Simulation summary

When HoRh2 in Fd-3m is calculated with hybrid DFT (HSE06), the a-axis lattice constant is 7.440 Å. Experiment gives HoRh2 (Fd-3m) a = 7.425 Å (diffraction).
We ran r2SCAN+D3 on yttrium tritelluride (YTe3) in Cmcm and found that its a-axis lattice constant is 4.265 Å, its unit-cell edge length b is 25.720 Å and its c lattice constant is 4.357 Å.
We ran rev-vdW-DF2 on α-GeSe in Pnma and found that its a-axis lattice constant is 10.953 Å, its unit-cell edge length b is 3.883 Å and its c lattice constant is 4.396 Å. Measurements on it find a = 10.79, b = 3.82, c = 4.38 Å (diffraction, on the paper's own axes).
When C15 HfV2 in Fd-3m is calculated with vdW-DF2, the a-axis lattice constant is 7.430 Å. When it is measured, a = 7.35 Å (diffraction).
We ran MS2 on ScAu2 in I4/mmm and found that its a-axis lattice constant is 3.513 Å and its c lattice constant is 8.718 Å. Experimentally, it has a = 3.508, c = 8.725 Å (MoSi2 type).
We ran DFT (r2SCAN) on Ni31Si12 in P321 and found that its a-axis lattice constant is 6.593 Å and its c lattice constant is 12.152 Å. In the lab, Ni31Si12 (P321) shows a = 6.671 Å (trigonal P321, diffraction).
We ran rev-vdW-DF2 on β-triniobium octabromide and found that its a-axis lattice constant is 7.082 Å and its c lattice constant is 38.827 Å. In experiments on Nb3Br8 (R-3m), a = 7.08, c = 38.975 Å (β).
We ran DFT-PBE on AlB2-type erbium disilicide and found that its a-axis lattice constant is 4.095 Å and its c lattice constant is 3.873 Å. In the lab, it shows a = 3.799, c = 4.09 Å (hexagonal, AlB2 type, Si-deficient, also given as ErSi1.7).
We ran revPBE on CsIO3 in R3m and found that its a-axis lattice constant is 6.955 Å and its c lattice constant is 9.156 Å. As measured, CsIO3 (R3m) has a = 6.605 Å.
We ran DFT-PBEsol on lanthanum dititanate (La2Ti2O7) in P21 and found that its a-axis lattice constant is 7.738 Å, its unit-cell edge length b is 5.515 Å, its c lattice constant is 13.015 Å and its lattice parameter β is 98.58 °. In experiments on it, a = 7.809, b = 5.546, c = 13.014 Å (powder diffraction, on the paper's own axes).
When L12 ThRh3 is calculated with OFR2, the a-axis lattice constant is 4.080 Å. Measurements on it find a = 4.173 Å (diffraction).
We ran DFT (r2SCAN) on lithium fluoride (LiF) and found that its a-axis lattice constant is 3.990 Å. Experiment gives it a = 4.02 Å.
When cubic perovskite potassium niobium oxide is calculated with DFT-PBE, the a-axis lattice constant is 4.027 Å. Experiment gives KNbO3 (Pm-3m) a = 4.02 Å (perovskite, cubic perovskite cell).
We ran hybrid DFT (HSE06) on Ti2GeC MAX phase in P63/mmc and found that its a-axis lattice constant is 3.057 Å and its c lattice constant is 12.944 Å. Experiment gives it a = 3.07, c = 12.93 Å (MAX phase).
We ran hybrid DFT (HSE06) on phosphoric acid (H3PO4) in P21/c and found that its a-axis lattice constant is 5.904 Å, its unit-cell edge length b is 4.804 Å, its c lattice constant is 12.356 Å and its lattice parameter β is 96.69 °.
When spinel zinc gallate is calculated with vdW-DF2, the a-axis lattice constant is 8.607 Å. Experiment gives it a = 8.334 Å (spinel, single crystal).
When PrAs in Fm-3m is calculated with B3LYP, the a-axis lattice constant is 6.165 Å. Experiment gives it a = 5.997 Å (NaCl type).
When GdCd4O(BO3)3 in Cm is calculated with BLYP, the a-axis lattice constant is 8.143 Å, the unit-cell edge length b is 16.239 Å, the c lattice constant is 3.585 Å and the lattice parameter β is 100.88 °.
When alpha-KHF2 in I4/mcm is calculated with LAK, the a-axis lattice constant is 5.552 Å and the c lattice constant is 6.633 Å. Experimentally, KHF2 (I4/mcm) has a = 5.668, c = 6.801 Å (X-ray diffraction).
When B11 TiAg in P4/nmm is calculated with DFT (r2SCAN), the a-axis lattice constant is 2.897 Å and the c lattice constant is 8.168 Å. When TiAg (P4/nmm) is measured, a = 4.11 Å (tP4).
When scheelite-type hafnium germanate is calculated with RPBE, the a-axis lattice constant is 4.931 Å and the c lattice constant is 10.760 Å. As measured, it has a = 4.849 Å (scheelite, X-ray diffraction).
We ran r2SCAN+rVV10 on TmAu3 in Pmmn and found that its a-axis lattice constant is 4.937 Å, its unit-cell edge length b is 6.012 Å and its c lattice constant is 5.067 Å. Measurements on it find a = 5.068, b = 6.03, c = 4.93 Å (diffraction, on the paper's own axes).
We ran optB86b-vdW on Sr2CdGe2OS6 in P-421m and found that its a-axis lattice constant is 9.630 Å and its c lattice constant is 6.199 Å. Experimentally, it has a = 9.592 Å (tetragonal).
We ran r2SCAN+rVV10 on Hf3Ge2 in P4/mbm and found that its a-axis lattice constant is 7.096 Å and its c lattice constant is 3.687 Å. When it is measured, a = 7.06, c = 3.72 Å (U3Si2 type).
We ran vdW-DF3-opt2 on Ru2Ge3 in P-4c2 and found that its a-axis lattice constant is 5.749 Å and its c lattice constant is 9.309 Å. Measurements on it find a = 5.67, c = 9.184 Å (diffraction).
We ran RPBE on fcc Ca in Fm-3m and found that its a-axis lattice constant is 5.622 Å. When it is measured, a = 5.582 Å (face-centered cubic, 298 K).
We ran BEEF-vdW on pyrite-type platinum diantimonide in Pa-3 and found that its a-axis lattice constant is 6.613 Å. As measured, it has a = 6.43 Å (cubic).
We ran HSEsol on delta-cesium lead triiodide and found that its a-axis lattice constant is 10.459 Å, its unit-cell edge length b is 4.757 Å and its c lattice constant is 17.709 Å. As measured, it has a = 10.45, b = 4.796, c = 17.76 Å (295 K, diffraction, on the paper's own axes).
We ran vdW-DF-cx on Bi7O5F11 in C2 and found that its a-axis lattice constant is 13.482 Å, its unit-cell edge length b is 5.531 Å, its c lattice constant is 9.188 Å and its lattice parameter β is 95.72 °. As measured, it has a = 13.524, b = 5.529, c = 9.189 Å (293 K, powder X-ray diffraction, on the paper's own axes).
When Ag2GeS3 in Cmc21 is calculated with r2SCANh, the a-axis lattice constant is 11.848 Å, the unit-cell edge length b is 7.055 Å and the c lattice constant is 6.421 Å. Experiment gives it a = 11.79, b = 7.075, c = 6.342 Å (powder XRD refinement, on the paper's own axes).
When molybdenum borocarbide (Mo2BC) in Cmcm is calculated with MS2, the a-axis lattice constant is 3.088 Å, the unit-cell edge length b is 17.406 Å and the c lattice constant is 3.051 Å.
We ran r2SCAN+D4 on xenotime terbium orthophosphate and found that its a-axis lattice constant is 6.904 Å and its c lattice constant is 6.035 Å. As measured, it has a = 6.941, c = 6.07 Å (zircon).